* tetragonal intermetallic MgTiTa (space group P4/nmm, No. 129), W dopant on a Ta site (WTa), 1 in 8: PBEsol N(E) within ~0.4 eV of E$_F$ 0.968 states/eV per atom
* MgIrRhAl (space group F-43m), neutral Al-on-Ir antisite, 32-atom cell: HSE06 N(E) within ~0.4 eV of E$_F$ 0.171 states/eV per atom
* tetragonal intermetallic TiAu$_2$ (space group I4/mmm, No. 139): r2SCAN average volume per atom 16.9 Å3/atom; vs experimental value: volume 16.74 Å³/atom (diffraction)
* tetragonal intermetallic ZrTiZnGa (space group I-4m2, No. 119): PET-MAD-S 1.6 (machine-learned potential) (remark: without LO-TO splitting) highest Γ-point phonon frequency 266 1/cm
* monoclinic Mg$_4$SnTe$_4$Se (space group Cm, No. 8): r2SCAN E$_{form}$ -0.90 eV atom⁻¹
* gallium oxide (GaO), thin (110)-oriented layer, about 9 Å thick, with Al for the outermost Ga: LDA (remark: doubtful: a missing or small moment may come from starting with too little spin, or none) calculated E$_{gap}$ 0.00 eV
* FePt2 (space group I41/amd), (001) surface, 17.2 Å film: HISS N(E) within ~0.2 eV of E$_F$ 0.313 states/eV per atom, spin polarisation near the Fermi level 3.14 %, max. atomic spin moment m$_s$ 3.670 Bohr magnetons
* cubic gold copper silicide (AuCuSi) (space group F-43m, No. 216), (1 1 0) surface plane, 6.1 Å film: LDA work function φ 4.94 eV
* tetragonal cobalt gold sulfide (Co$_2$AuS$_4$) (space group I4$_1$/amd, No. 141): PBEsol+DMFT largest lasting magnetic moment of any d shell in the paramagnetic regime 0.058 Bohr magnetons, instantaneous d-shell moment (maximum over sites) 1.318 Bohr magnetons
* tetragonal intermetallic Mn$_3$Pt$_{12}$Ga (space group P4/mmm, No. 123): MACE-MPA-0 (machine-learned potential) bulk elastic modulus 228 GPa
* rhombohedral lead zirconium titanium oxide (Pb$_2$ZrTiO$_6$) (space group R3m, No. 160), Sb dopant on a Pb site (SbPb) (site 2 of 2), 1 in 8: r2SCAN+rVV10 total magnetic moment per cell 1 Bohr magnetons, max. atomic spin moment m$_s$ 0.180 Bohr magnetons
* Al4N3P (space group Cmc21): ωB97X calculated widest band gap in the vicinity of the Fermi level 7.681 eV, calculated energy gap between occupied and unoccupied states 7.681 eV
* Ni3C (space group R-3c), Zn substituting for Ni, 1 in 24: r2SCAN N(E) within ~0.4 eV of E$_F$ 0.548 states/eV per atom
* trigonal intermetallic IrCo$_{10}$Ni$_3$ (space group P3m1, No. 156): LDA N(E) within ~0.4 eV of E$_F$ 1.225 states/eV per atom, spin polarisation near the Fermi level -33.05 %, max. atomic spin moment m$_s$ 1.616 Bohr magnetons
* MgSiPAs (space group Cc), (010) surface, 16.5 Å film: SCAN (remark: doubtful: it includes the strain energy of another functional's geometry) surface energy per unit area 0.86 J m⁻²
* tetragonal Ba$_2$Fe$_2$OSe$_2$F$_2$ (space group I4/mmm, No. 139), (1 0 0) surface plane, 8.2 Å film: PBEsol surface energy per unit area 0.63 J m⁻²
* orthorhombic HfZrAs$_2$S$_2$ (space group Imm2, No. 44), (1 0 0) surface plane, 3.6 Å film: r2SCAN (remark: doubtful: the gap is so narrow that the bands may be crossed or inverted) calculated direct gap E$_g$,dir 0.030 eV
* orthorhombic FeSO$_4$ (space group Pmn2$_1$, No. 31), neutral O vacancy (VO) (site 1 of 3), 24-atom cell, from the pure elements: r2SCAN (remark: not the ground state) defect formation energy 2.69 eV
* MgCu2SiS4 (space group Pmn21), Cr substituting for Si, 1 in 4: r2SCAN0 (remark: doubtful) calculated widest band gap in the vicinity of the Fermi level 1.951 eV; vs experimental value: undoped MgCu2SiS4 (Pmn21): optical gap 3.2 eV (at an unstated temperature, by diffuse reflectance)
* monoclinic In$_8$As$_3$Sb$_5$ (space group Cm, No. 8): r2SCAN mean nearest-neighbour (NN) distance of arsenic for a coordination number of 4 2.693 Å
* rhombohedral lanthanum cobalt aluminum oxide (La$_2$CoAlO$_6$) (space group R-3, No. 148), (11-20) surface plane, 5.4 Å film: r2SCAN surface energy per unit area 1.36 J m⁻²
* LaYPd2In4 (space group Amm2), (010) surface, 4.6 Å film: r2SCAN+D3(BJ)-ATM (remark: doubtful) N(E) within ~0.2 eV of E$_F$ 0.476 states/eV per atom
* monoclinic lanthanum aluminum oxide (LaAl$_3$O$_6$) (space group C2/c, No. 15), (0 0 1) surface plane, 8.2 Å film: HSE06 mean distance to the closest neighbouring atom 1.771 Å, extent of the slab's atomic coordinates along the surface normal 7.237 Å, shortest interatomic distance 1.669 Å
* orthorhombic intermetallic Pd$_4$Hg$_3$ (space group Immm, No. 71): SevenNet-l3i5 (machine-learned potential) E$_{form}$ -0.16 eV atom⁻¹